We ran HSE on Ag2In2Se3Te (C2) and found that its mean atomic volume is 29.7 A^3/atom.
We ran PET-MAD-S 1.6 (machine-learned potential) on ClCs5F4 (C2/m) and found that its mean atomic volume is 29.9 A^3/atom.
When AgAsO4Zn (I-4) (-0.75% biaxial strain in the (001) plane) is calculated with MACE-MPA-0 (machine-learned potential), the mean atomic volume is 15.6 A^3/atom.
We ran GGA-PBEsol on Ir2Cu3 (C2/m) and found that its mean atomic volume is 12.7 A^3/atom.
We ran r²SCAN on ilmenite-type MgGeO3 (R-3) and found that its mean atomic volume is 9.7 A^3/atom. When MgGeO3 (R-3) is measured, the volume is 9.67 Å³/atom (diffraction).
We ran r²SCAN on Ca4Co (Pm-3m) and found that its mean atomic volume is 33.9 A^3/atom.
When Cd2MgTe3 (Imm2) is calculated with r²SCAN, the mean atomic volume is 34.7 A^3/atom.
When CdGeO4Pb (Pmc21) (+0.8% biaxial strain in the (100) plane) is calculated with r²SCAN, the mean atomic volume is 14.1 A^3/atom.